Computed values

- magnesium niobate [P-3]: DFT (r2SCAN) formation energy per atom -2.90 eV atom⁻¹; vs expt.: MgNb2O6 (Pbcn): formation enthalpy = -2576 kJ/mol (powder, DSC heat of reaction of MgO with Nb2O5)
- CdBeSe2 [Pna21]: r²SCAN+rVV10 formation energy per atom -0.81 eV atom⁻¹
- Al2CTe [I-42d]: DFT (r2SCAN) formation energy per atom -0.26 eV atom⁻¹
- LaGe30MoTe32 [R3m]: r²SCAN+rVV10 formation energy per atom -0.06 eV atom⁻¹
- SrIn2As2 [P63/mmc]: DFT (r2SCAN) formation energy per atom -0.81 eV atom⁻¹
- RhIrP [Fm-3m]: DFT (r2SCAN) formation energy per atom -0.67 eV atom⁻¹
- LiCu3Zr2O6 [P63/mcm]: DFT (r2SCAN) formation energy per atom -2.28 eV atom⁻¹
- Cu3Zr8N12 [R-3m]: DFT (r2SCAN) formation energy per atom -1.34 eV atom⁻¹
- VFe3Co4 [Im-3m]: DFT (r2SCAN) formation energy per atom -0.13 eV atom⁻¹
- nickel nitrate [R-3]: r²SCAN+U+rVV10 formation energy per atom -0.59 eV atom⁻¹; vs expt.: Ni(NO3)2 (phase not stated): formation enthalpy = -99.2 kcal/mol (298 K)
- Be2InPN4 [I-42m]: r²SCAN+rVV10 formation energy per atom -0.89 eV atom⁻¹
- calcium telluride [P63/mmc]: r²SCAN+rVV10 formation energy per atom -1.91 eV atom⁻¹; vs expt.: CaTe (Fm-3m): formation enthalpy = -63 kcal/mol
- Th3ZrO8 [Pm-3m]: DFT (r2SCAN) formation energy per atom -3.99 eV atom⁻¹
- AuZn16Ge8Si8As31 [P1]: r²SCANh formation energy per atom -0.23 eV atom⁻¹
- Mg2Ir3Si [P63/mmc]: DFT (r2SCAN) formation energy per atom -0.56 eV atom⁻¹
- SnP [P-3m1]: r²SCAN+rVV10 formation energy per atom 0.03 eV atom⁻¹
- Rb2NaLiCa4I12 [C2/m]: r²SCAN+rVV10 formation energy per atom -1.72 eV atom⁻¹
- CuAsO3 [R-3]: r²SCAN+D4 formation energy per atom -1.00 eV atom⁻¹
- Nd28C2O41 [P-1]: DFT (r2SCAN) formation energy per atom -3.46 eV atom⁻¹
- nickel(III) oxide [R-3]: r²SCANh formation energy per atom -1.17 eV atom⁻¹; vs expt.: Ni2O3 (phase not stated): formation enthalpy = -489.5 kJ/mol, or -1.015 eV/atom
- Tl2TiO5 [Pnma]: r²SCAN+rVV10 formation energy per atom -1.81 eV atom⁻¹
- Ge31TcTe8Se24 [R3m]: r²SCAN+rVV10 formation energy per atom -0.11 eV atom⁻¹
- BaY3Si4 [Pmmn]: DFT (r2SCAN) formation energy per atom -0.78 eV atom⁻¹
- Ca2SiS4 [Pnma]: r²SCAN+rVV10 formation energy per atom -1.78 eV atom⁻¹